Computed values

## hexagonal TaNbCN [P-6]
GGA-PBEsol results
ΔHf: -0.8 eV per atom

## NbReS2Se2 [P-6m2]
GGA-PBEsol results
remark: doubtful: it includes the strain energy of another functional's geometry
ΔHf: -0.6 eV per atom

## BaCaHf2O6 [Pm]
GGA-PBEsol results
remark: doubtful
ΔHf: -3.4 eV per atom

## monoclinic ZnSnO3 [P2/c]
MACE-MPA-0+D3(BJ) (machine-learned potential) results
ΔHf: -1.6 eV per atom

## monoclinic InMnNb2O8 [C2/c]
PBE+U results
ΔHf: -2.6 eV per atom

## cubic CoAl [P213]
MACE-MPA-0 (machine-learned potential) results
ΔHf: -0.4 eV per atom
experiment: CoAl (Pm-3m): formation enthalpy -110 kJ/mol (thermochemical measurement)

## tetragonal Ni2Ga2N [P4/mmm]
r²SCAN results
ΔHf: 0.4 eV per atom

## tetragonal CaYAsS [P4/mmm]
r²SCAN results
ΔHf: -2.1 eV per atom

## rhombohedral CdMnSe2 [R3m]
SCAN results
remark: doubtful: it includes the strain energy of another functional's geometry
ΔHf: -0.8 eV per atom

## rhombohedral AuIn2 [R3m]
GGA-PBEsol results
remark: doubtful: it includes the strain energy of another functional's geometry
ΔHf: 0.0 eV per atom
experiment: AuIn2 (Fm-3m): formation enthalpy -18 kcal/mol (298.15 K)

## BaZn2PAs [P3m1]
GGA-PBEsol results
ΔHf: -0.7 eV per atom

## tetragonal SrTi2SnS6 [P4/mmm]
PET-OMAD-S (machine-learned potential) results
ΔHf: -1.2 eV per atom

## CsCl-type CuZr
GGA-PBE results
remark: doubtful: it includes the strain energy of another functional's geometry
ΔHf: -0.1 eV per atom

## Pb2ZrTiO6 [P4mm]
DFT-LDA results
ΔHf: -2.8 eV per atom

## rhombohedral HfTaCN [R3m]
r²SCAN results
ΔHf: -1.3 eV per atom

## hexagonal Tl2SbCl [P-6m2]
DFT-LDA results
ΔHf: -0.3 eV per atom

## tetragonal CaAu3 [I4/mmm]
GGA-PBEsol results
ΔHf: -0.5 eV per atom

## cubic Rb2MgZnH6 [Fm-3m]
PET-OMat-S (machine-learned potential) results
ΔHf: -0.1 eV per atom

## InGa5Al2N8 [Cm]
r²SCAN results
remark: doubtful: it includes the strain energy of another functional's geometry
ΔHf: -0.8 eV per atom

## trigonal Sn3BrI5 [P3m1]
rVV10 results
ΔHf: -0.9 eV per atom

## trigonal MoIr [P-3m1]
SevenNet-l3i5 (machine-learned potential) results
ΔHf: 0.1 eV per atom

## cubic Y4Sb2Te3 [P-43m]
PET-OMat-S (machine-learned potential) results
ΔHf: -0.8 eV per atom

## Mg3Y2P4 [P-43m]
r²SCAN results
ΔHf: -0.9 eV per atom

## gamma′-AlCo3
MACE-MPA-0 (machine-learned potential) results
ΔHf: -0.2 eV per atom